{"compound": "Ga2Al2SnO8", "space_group": "No. 12", "system": "under uniaxial strain of +3% in the [001] direction", "method": "revPBE", "volume [Å³/atom]": 11.8}
{"compound": "dyscrasite (Ag3Sb)", "space_group": "No. 25", "method": "PBEsol", "volume [Å³/atom]": 18.8, "experiment": "volume = 18.93 Å³/atom (diffraction)"}